First-principles data

compound  symmetry  system  functional  remark  result  experiment
tetragonal La3In2 intermetallic  I4/mmm, No. 139  -  hybrid DFT (HSE06)  -  bulk modulus 35 GPa  -
tetragonal VPdPt2 intermetallic  P4/mmm, No. 123  -  DFT-PBEsol  -  density of states within about 0.4 eV of the Fermi level 1.014 states/eV per atom; spin polarisation near the Fermi level 67.69 %; highest zone-centre vibration of the computed cell 236.0 cm⁻¹; largest spin moment on one atom 1.342 μB; energy of mixing from VPt3 and VPd3 in the Pm-3m structure -16.23 meV/atom  -
YLu3O8  Cm  -  MACE-MPA-0 (machine-learned potential)  -  shear modulus (Hill average) 64.12 GPa; Young's modulus (Hill average) 170.3 GPa; highest zone-centre vibration of the computed cell 887.9 cm⁻¹; energy of mixing from YO2 and LuO2 in the C2/m structure 5.269 meV/atom; Poisson's ratio (Hill average) 0.328; longitudinal speed of sound in a polycrystal 5.513 km/s  -
indium antimonide InSb  -  +2.4% uniaxial strain along [110]  DFT (LDA)  -  volume 34.0 Å³ per atom  unstrained InSb (F-43m): volume = 33.98 Å³/atom (diffraction)
tetragonal zirconium nickel silicide ZrNi2Si2  I4/mmm, No. 139  at 7.5 GPa  PET-OMAD-S (machine-learned potential)  -  volume 12.9 Å³ per atom  ZrNi2Si2 (I4/mmm) at ambient pressure: volume = 13.61 Å³/atom (diffraction)
tetragonal barium zinc silicide BaZnSi3  I4mm, No. 107  -  DFT (r2SCAN)  -  calculated band gap 0.00 eV  -
trigonal Li2H6PtO6  P-3, No. 147  -2.25% biaxial strain in the (0001) plane  BEEF-vdW  -  energy relative to the unstrained cell 3.296 meV/atom; mean in-plane stress, positive in tension -2.458 GPa  -
Cs2ThAu2Se4  C2/m  -  DFT (r2SCAN)  -  density 6.673 g/cm³; mean distance to the nearest neighbour 2.859 Å; lattice constant a 18.40 Å; lattice constant b 4.429 Å; lattice constant c 8.067 Å; β of the conventional cell 113.9 °  -
SnPb5Te6  P-31m  -  PET-OMat-S (machine-learned potential)  -  energy of formation -0.36 eV per atom  -
α-quartz GeO2  P3121, No. 152  +1.5% biaxial strain in the (0001) plane  DFT (LDA)  -  energy relative to the unstrained cell 1.387 meV/atom; mean in-plane stress, positive in tension 1.137 GPa  -
orthorhombic Zn4STe3  Amm2, No. 38  -  DFT (r2SCAN)  -  energy of formation -0.62 eV per atom  -
tetragonal yttrium gold germanide YAu2Ge2  I4/mmm, No. 139  -  hybrid DFT (HSE06)  -  volume 19.7 Å³ per atom  -
monoclinic potassium indium sulfide KInS  P21/m, No. 11  -  hybrid DFT (HSE06)  -  calculated smallest direct gap 1.807 eV  -
tetragonal SrGa4 intermetallic  I4/mmm, No. 139  -  PET-MAD-S 1.6 (machine-learned potential)  without LO-TO splitting  top optical phonon 221 cm⁻¹  -
tetragonal scandium hafnium aluminum carbide Sc2HfAlC  P4/mmm, No. 123  -  DFT (LDA)  -  volume 17.0 Å³ per atom  -
InGa3N4  Amm2  +2% biaxial strain in the (001) plane  GFN1-xTB (tight binding)  -  energy relative to the unstrained cell 4.442 meV/atom; mean in-plane stress, positive in tension 2.514 GPa  -